Simulation summary

[r2SCAN+U+rVV10] MoBr3 (R-3c): volume per atom = 27 Å³ per atom; vs measured: MoBr3 (Pmmn): volume 28.53 Å³/atom (diffraction)
[r2SCAN+U] Ba2 Bi1 Ga1 O5 (Pbcm): volume per atom = 16 Å³ per atom